DFT results

Q: What does r2SCAN+rVV10 give for a substitutionally disordered alloy of InAsSb (Sb fraction 0.378) (F-43m)?
A: The atomic volume is 30 A^3/atom.

Q: What does r2SCAN give for orthorhombic Mo3In2O12 (Pbcn)?
A: The atomic volume is 19 A^3/atom.

Task: estimate the r2SCAN result for a substitutionally disordered alloy of (Ga0.625Al0.375)2Se3 (Cc).
Answer: atomic volume 25 A^3/atom

Q: What does r2SCAN+rVV10 give for monoclinic SnHgAg2TeSe3 (Cm)?
A: The atomic volume is 29 A^3/atom.

Task: estimate the r2SCAN+rVV10 result for rhombohedral GaAgBa2 (R3m).
Answer: atomic volume 40 A^3/atom

Q: What does r2SCAN give for a substitutionally disordered alloy of Mg0.633Zn0.367SiAs2 (I-42d)?
A: The atomic volume is 23 A^3/atom.

Q: What does r2SCAN give for a random alloy of MnPt0.25Ir0.75 (P4/mmm)?
A: The atomic volume is 14 A^3/atom.

Q: What does r2SCAN+rVV10 give for monoclinic PdTa2S6 (C2/m)?
A: The atomic volume is 20 A^3/atom.
As measured, it has a volume of 19.25 Å³/atom (diffraction).

Task: estimate the r2SCAN+rVV10 result for ZnTe (P-3m1).
Answer: atomic volume 28 A^3/atom
Experiment gives ZnTe (F-43m) a volume of 28.22 Å³/atom (diffraction).

Q: What does r2SCAN+rVV10 give for orthorhombic AuBiTe2 (Pnma)?
A: The atomic volume is 33 A^3/atom.

Task: estimate the r2SCAN+U result for a random alloy of Ta2V0.667Mg0.333O6 (P42/mnm).
Answer: atomic volume 12 A^3/atom

Task: estimate the r2SCAN+U result for a substitutionally disordered alloy of Ti3VO7 (P1).
Answer: atomic volume 11 A^3/atom

Task: estimate the r2SCAN result for a substitutionally disordered alloy of Pt2Si2.25Sn0.75 (P63/mmc) (remark: The cell didn't keep the structure that is given, since its atoms lie 0.34 Å (rms) from their sites, so its values are those of a distorted form).
Answer: atomic volume 18 A^3/atom

Task: estimate the r2SCAN+U result for orthorhombic NiFeO5P (Pnma).
Answer: atomic volume 11 A^3/atom
Experiment gives it a volume of 10.75 Å³/atom (diffraction).

Task: estimate the r2SCAN+U result for Ca2NiWO6 (P21/c).
Answer: atomic volume 11 A^3/atom
Measurements on it find a volume of 11.50 Å³/atom (diffraction).

Task: estimate the r2SCAN result for orthorhombic Pd2Mg4Sc5 (Pbam).
Answer: atomic volume 21 A^3/atom

Q: What does r2SCAN give for a random alloy of BaIr0.25Rh0.75In2 (Cmcm)?
A: The atomic volume is 26 A^3/atom.

Task: estimate the r2SCAN result for a substitutionally disordered alloy of Gd2SnRuO7 (Fd-3m).
Answer: atomic volume 13 A^3/atom

Q: What does r2SCAN give for a substitutionally disordered alloy of Ga0.1Sc0.9TaO4 (P2/c)?
A: The atomic volume is 12 A^3/atom.

Q: What does r2SCAN+U give for a substitutionally disordered alloy of FeCrO3 (R-3c)?
A: The atomic volume is 10 A^3/atom.

Task: estimate the r2SCAN+rVV10 result for a substitutionally disordered alloy of Pb0.867Sn0.133Se (Fm-3m).
Answer: atomic volume 29 A^3/atom

Task: estimate the r2SCAN+rVV10 result for TaNi2TeSe (Pnma).
Answer: atomic volume 18 A^3/atom

Q: What does r2SCAN give for a substitutionally disordered alloy of MoNiB (I4/mcm)?
A: The atomic volume is 11 A^3/atom.

Q: What does r2SCAN+U give for triclinic Cs2NiN4O12 (P-1)?
A: The atomic volume is 16 A^3/atom.

Q: What does r2SCAN+U give for Sr2CoWO6 (P-1)?
A: The atomic volume is 12 A^3/atom.
In the lab, Sr2CoWO6 (P21/c) shows a volume of 12.39 Å³/atom (diffraction).

Q: What does r2SCAN give for tetragonal Pt3Sb (I4/mmm)?
A: The atomic volume is 17 A^3/atom.

Task: estimate the r2SCAN result for orthorhombic CoW2B2 (Immm).
Answer: atomic volume 10 A^3/atom
Measurements on it find a volume of 10.26 Å³/atom (diffraction).

Task: estimate the r2SCAN result for a random alloy of Lu1.5Ho0.5Ge2O7 (P41212).
Answer: atomic volume 13 A^3/atom

Q: What does r2SCAN give for a substitutionally disordered alloy of Cu2Hg0.75Mn0.25SiS4 (Pmn21)?
A: The atomic volume is 19 A^3/atom.

Task: estimate the r2SCAN+U result for orthorhombic WFeBa2O6 (Immm).
Answer: atomic volume 14 A^3/atom
In the lab, WFeBa2O6 (I4/mmm) shows a volume of 13.38 Å³/atom (diffraction).

Task: estimate the r2SCAN+rVV10 result for InCrSe3 (Cmc21).
Answer: atomic volume 24 A^3/atom

Q: What does r2SCAN give for orthorhombic perovskite CuSeO3?
A: The atomic volume is 12 A^3/atom.
In experiments on CuSeO3 (P-1), the volume is 13.20 Å³/atom (diffraction).